First-principles data

DD-r2SCANH predicts that trigonal K₂RbCs₃Sb₂ (P3m1, no. 156) has a calculated widest gap near the Fermi level of 1.187 eV and a calculated gap between filled and empty levels of 1.187 eV. HSE06+D3(BJ) predicts that tetradymite (Bi₂Te₂S) has a calculated widest gap near the Fermi level of 0.754 eV and a calculated gap between filled and empty levels of 0.754 eV. Experimentally, it has a band gap of 0.22 eV (polycrystal, from the Seebeck coefficient against temperature). DFT-PBEsol predicts that rhombohedral SnPb₃SeTe₃ (R3m, no. 160) has a calculated widest gap near the Fermi level of 0.314 eV and a calculated gap between filled and empty levels of 0.314 eV. DD-PBE0 predicts that a phosphorus dopant on an arsenic site (P_{As}) (site 2 of 5) in triclinic Al₈In₂As₅Sb₅ (P1, no. 1) (1/10 substitution) has a calculated widest gap near the Fermi level of 0.846 eV and a calculated gap between filled and empty levels of 0.846 eV. DFT-HSE06 predicts that an indium dopant on a gallium site (In_{Ga}) (site 2 of 2) in monoclinic ordered Ga₀.₆Al₀.₄As (Cm, no. 8) (1/9 substitution) has a calculated widest gap near the Fermi level of 1.839 eV and a calculated gap between filled and empty levels of 1.839 eV. As measured, Ga0.6Al0.4As (alloy, F-43m) has a band gap of 1.92 eV (film, 296 K, band-edge photoluminescence peak energy, composition by AES). GW (G₀W₀@r2SCAN) predicts that half-Heusler PdZrGe has a calculated widest gap near the Fermi level of 1.016 eV and a calculated gap between filled and empty levels of 1.016 eV. HISS gives Cr substituting for Cu in chalcopyrite CuGaSe2 (I-42d) (1 in 8) (remark: doubtful) a calculated widest gap near the Fermi level of 1.265 eV. When undoped CuGaSe2 (chalcopyrite, I-42d) is measured, the band gap is 1.7 eV. DFT-HSE06 gives In substituting for Si in Zn2Si2PAs3 (C2) (1 in 12) a calculated widest gap near the Fermi level of 1.727 eV and a calculated gap between filled and empty levels of 0.000 eV. TPSSh gives a neutral O vacancy (site 12 of 12) in CdGa5Al5O16 (Cm) (27-atom cell) a calculated widest gap near the Fermi level of 2.812 eV and a calculated gap between filled and empty levels of 2.812 eV. B1WC predicts that a neutral selenium-site vacancy (V_{Se}) in trigonal Bi₃Te₂Se (P-3m1, no. 164) (calculated in a cell of 36 atoms) (remark: doubtful) has a calculated widest gap near the Fermi level of 0.464 eV and a calculated gap between filled and empty levels of 0.464 eV. DFT (LDA) gives Si substituting for B in AlBN2 (C222) (under +3% of biaxial strain in the (110) plane ({100} on the underlying cubic axes), 12.5% Si) a calculated widest gap near the Fermi level of 2.457 eV and a calculated gap between filled and empty levels of 0.000 eV. DFT-HSE06 gives an antimony dopant on a tellurium site (Sb_{Te}) in orthorhombic GaHg₂CsTe₄ (I222, no. 23) (1/16 substitution) a calculated widest gap near the Fermi level of 1.104 eV and a calculated gap between filled and empty levels of 0.000 eV. DFT-r2SCAN predicts that Sn substituting for V in Sr3V2O8 (R-3m) (12.5% Sn) has a calculated widest gap near the Fermi level of 3.909 eV. In the lab, undoped Sr3V2O8 (rhombohedral, R-3m) shows an optical gap of 3.85 eV (fundamental absorption boundary, optical absorption). r2SCAN+SOC gives Ba substituting for K in K2H6SnO6 (R-3) (1 in 8) a calculated widest gap near the Fermi level of 4.350 eV and a calculated gap between filled and empty levels of 0.000 eV. DFT-HSE06 predicts that trigonal Sn₁₂GeSiO₁₆ (P3m1, no. 156) has a calculated widest gap near the Fermi level of 2.584 eV and a calculated gap between filled and empty levels of 2.584 eV. DFT-r2SCAN gives rhombohedral Be₂BO₃F (R-3c, no. 167) a calculated widest gap near the Fermi level of 6.874 eV and a calculated gap between filled and empty levels of 6.874 eV. DFT-PBEsol predicts that a tin dopant on a phosphorus site (Sn_{P}) in hexagonal AlRbPH (P6₃mc, no. 186) (1/18 substitution) (remark: doubtful) has a calculated widest gap near the Fermi level of 0.951 eV. DFT-r2SCAN gives a potassium dopant on a calcium site (K_{Ca}) in monoclinic Bi₆Ca₄O₁₃ (Pm, no. 6) (1/8 substitution) a calculated widest gap near the Fermi level of 1.853 eV and a calculated gap between filled and empty levels of 0.593 eV. In the lab, undoped Bi6Ca4O13 (Amm2) shows a band gap of 2.82 eV (powder, diffuse reflectance). DFT (LDA) predicts that a thallium dopant on a gallium site (Tl_{Ga}) in triclinic Al₃GaIn₂As₆ (P1, no. 1) (1/4 substitution) has a calculated widest gap near the Fermi level of 0.460 eV and a calculated gap between filled and empty levels of 0.460 eV. DFT-HSE06 predicts that a neutral fluorine-site vacancy (v_{F}) in trigonal V₂BaF₆ (P-31m, no. 162) (calculated in a cell of 27 atoms) (remark: not the ground state) has a calculated widest gap near the Fermi level of 2.244 eV, a calculated gap between filled and empty levels of 2.244 eV, a net spin moment of the cell of 19 μB and a largest spin moment on one atom of 2.500 μB. DD-r2SCANH gives an indium dopant on a selenium site (In_{Se}) in orthorhombic SeO₂ (P2₁2₁2₁, no. 19) (1/8 substitution) (remark: doubtful) a calculated widest gap near the Fermi level of 2.710 eV. DSH gives a neutral fluorine self-interstitial (Fᵢ) in tetragonal Y₂SrF₈ (P4/mmm, no. 123) (calculated in a cell of 33 atoms) (remark: doubtful) a calculated widest gap near the Fermi level of 6.794 eV. HISS predicts that monoclinic InK₃P₂ (C2/c, no. 15) has a calculated widest gap near the Fermi level of 1.809 eV and a calculated gap between filled and empty levels of 1.809 eV. DFT-HSE06 predicts that Sn substituting for Ga in CuGaBr4 (I-4) (20% Sn) has a calculated widest gap near the Fermi level of 1.694 eV, a calculated gap between filled and empty levels of 0.869 eV, a net spin moment of the cell of 1 μB and a largest spin moment on one atom of 0.198 μB. DFT-HSE06 predicts that a barium dopant on a lanthanum site (Ba_{La}) in trigonal NiLaO₆At (P312, no. 149) (1/6 substitution) has a calculated widest gap near the Fermi level of 1.498 eV and a calculated gap between filled and empty levels of 0.000 eV. DFT-PBEsol gives Co substituting for Ti in tetragonal SrTiO3 (I4/mcm) (1 in 8) (remark: doubtful) a calculated widest gap near the Fermi level of 0.663 eV. Experimentally, undoped SrTiO3 (perovskite, I4/mcm) has a band gap of 3.22 eV (single crystal, 8 K, photoluminescence). DSH gives monoclinic Al₈P₃As₄Sb (Pm, no. 6) a calculated widest gap near the Fermi level of 1.764 eV and a calculated gap between filled and empty levels of 1.764 eV. HSE06+D3(BJ) predicts that monoclinic ZrS₃ (P2₁/m, no. 11) has a calculated widest gap near the Fermi level of 1.991 eV and a calculated gap between filled and empty levels of 1.991 eV. Experiment gives ZrS3 (P21/m) a band gap of 2.0 eV (roughly, at an unstated temperature). DFT-HSE06 predicts that an iodine dopant on a bromine site (I_{Br}) (site 2 of 2) in rhombohedral K₂RbSbBr₆ (R3, no. 146) (1/18 substitution) has a calculated widest gap near the Fermi level of 3.821 eV and a calculated gap between filled and empty levels of 3.821 eV. DFT-HSE06 gives a neutral S vacancy (next to 2 Sb and 1 Y) in K2YSbS4 (P2/m) (32-atom cell) a calculated widest gap near the Fermi level of 1.584 eV and a calculated gap between filled and empty levels of 1.584 eV. DFT-HSE06 predicts that a rhenium dopant on a titanium site (Re_{Ti}) in ramsdellite TiO₂ (1/8 substitution) has a calculated widest gap near the Fermi level of 2.066 eV, a calculated gap between filled and empty levels of 2.066 eV, a net spin moment of the cell of 3 μB and a largest spin moment on one atom of 1.681 μB. Measurements on undoped TiO2 (anatase, I41/amd) find a band gap of 3.2 eV. DFT-HSE06 gives orthorhombic GeCu₂O₄ (Fddd, no. 70) (remark: not the ground state) a calculated widest gap near the Fermi level of 3.010 eV, a calculated gap between filled and empty levels of 3.010 eV and a largest spin moment on one atom of 0.739 μB. As measured, GeCu2O4 (I41/amd) has an ordered moment of 0.89 μB (for Cu, 2 K, neutron powder diffraction).